CaY2P (calcium yttrium phosphide) [R-3m] was studied in MACE-MPA-0 (machine-learned potential), where its volume equals 31 Å³ per atom.

Experiment gives KH2N (P21/m) a volume of 13.86 Å³/atom (diffraction). Within DFT-r2SCAN, KH2N [P2_1/m] is found to have a volume of 13 Å³ per atom.

NaLiBe2Bi2 [P-3m1] was studied in AM05, where its volume equals 21 Å³ per atom.

Within DFT-HSE06, Mg2HgZn2Se5 [R3m] is found to have a volume of 26 Å³ per atom.

Within PET-OMat-S (machine-learned potential), TiCoAgCu intermetallic [P4mm] (at 8 GPa) is found to have a volume of 13 Å³ per atom.

Within DFT-PBEsol, InGaB2N4 [Amm2] (+1.2% uniaxial strain along [010]) is found to have a volume of 9 Å³ per atom.

Mg3CdSe4 [P-4m2] was studied in DFT-PBEsol, where its volume equals 27 Å³ per atom.

HfZr3C [Pm-3m] was studied in SCAN, where its volume equals 19 Å³ per atom.